DFT results

Q: What does rev-vdW-DF2 give for PbCl2-type SnCl2 (under biaxial strain of +4.5% in the (100) plane)?
A: The longest Sn–neighbour distance in the first coordination sphere is 3.450 Å and the out-of-plane strain normal to (100) is -3.583 %.

Task: estimate the r²SCAN result for intermetallic TaMnRuAl in F-43m, #216 (under biaxial strain of -1% in the (001) plane).
Answer: net magnetization 0.2 Bohr magnetons per atom

Q: What does GGA-PBEsol give for Sb3GaAs4 in P3m1?
A: The mean atomic volume is 29 A^3/atom.

Q: What does PET-OMat-S (machine-learned potential) give for FeSi2 in P4/mmm (+0.75% uniaxial strain along [100])?
A: The strain energy per atom is 0.571 meV/atom and the applied uniaxial stress (σ > 0 for tension) is 1.997 GPa.

Task: estimate the HSE06@PBE result for Ga2TeSe in P3m1 (-1.6% uniaxial strain along [11-20]).
Answer: computed band gap 0.8 eV
As measured, GaTe0.5Se0.5 (alloy, monoclinic, C2/m) has a band gap of 1.8 eV (nanostructure, photoluminescence).

Q: What does PBE+D3(BJ) give for GaAl2BN4 in Cm, #8 (remark: doubtful)?
A: The hole eff. mass (directional harmonic avg.) is 0.838 m₀.

Task: estimate the GGA-PBEsol result for SiSn in F-43m, #216.
Answer: Poisson's ratio from the Hill-averaged bulk and shear moduli 0.241, HV (empirical estimate) 5.822 GPa, longitudinal sound velocity vl (polycrystalline) 5.003 km/s, transverse acoustic velocity vT in polycrystalline form 2.921 km/s and ΘD (elastic) 321.6 K

Q: What does GGA-PBEsol give for Sn3SiO8 in R-3, #148 (under biaxial strain of +0.5% in the (0001) plane)?
A: The computed band gap is 1.2 eV.

Task: estimate the LDA result for a 2D sheet of molybdenum rhenium sulfide MoReS4.
Answer: work function 4.6 eV

Q: What does PET-MAD-S 1.6 (machine-learned potential) give for the scandium aluminum nitride Sc3Al2N5 in C2/m, #12 (-4.5% biaxial strain parallel to (100), zero out-of-plane strain)?
A: The strain energy per atom is 77.74 meV/atom and the half-trace of the in-plane stress tensor (compression negative) is -30.47 GPa.

Task: estimate the AM05 result for Mn3PtNi2Sb3 in P3m1.
Answer: net magnetization 1.3 Bohr magnetons per atom

Task: estimate the GGA-PBEsol result for the barium cadmium antimonide BaCd2Sb2 in P-3m1, #164.
Answer: average DOS within approximately ±0.2 eV of the Fermi level 0.040 states/eV per atom, VRH shear modulus G 16.20 GPa, VRH Young's modulus 43.03 GPa, c11 78.74 GPa, c12 26.97 GPa and c13 25.37 GPa